DFT results

Task: estimate the r²SCAN result for triclinic Lu2Sc2Hf3O12 (P-1).
Answer: volume 12.2 Å³ per atom

Task: estimate the r²SCAN result for cubic Ag3Sn5P6 (I-43m).
Answer: volume 23.3 Å³ per atom

Task: estimate the r²SCAN+U result for triclinic Sr3WO6 (P1).
Answer: volume 14.3 Å³ per atom

Task: estimate the rev-vdW-DF2 result for rhombohedral LiPt2Ag2 (R-3m).
Answer: volume 15.4 Å³ per atom

Task: estimate the r²SCAN+rVV10 result for tetragonal CaLaY2Te4 (P4/mmm).
Answer: volume 30.8 Å³ per atom

Q: What does r²SCAN give for hexagonal NaPd3Pb5 (P6/mmm)?
A: The volume is 25.7 Å³ per atom.

Task: estimate the r²SCAN result for monoclinic Tb2Sc3S7 (C2/m).
Answer: volume 20.5 Å³ per atom

Task: estimate the r²SCAN result for orthorhombic Sr2Si5N8 (Pmn2_1).
Answer: volume 12.1 Å³ per atom

Task: estimate the r²SCAN result for orthorhombic CdIn2GeN4 (Pnma).
Answer: volume 14.6 Å³ per atom

Task: estimate the r²SCAN+rVV10 result for rhombohedral AgTaI6 (R-3).
Answer: volume 35.2 Å³ per atom

Task: estimate the PBEsol result for perovskite-type Sc3InB.
Answer: volume 19.9 Å³ per atom
As measured, it has a volume of 18.96 Å³/atom (diffraction).

Q: What does HSE06 give for rhombohedral BeAlPTe (R3m)?
A: The volume is 21.4 Å³ per atom.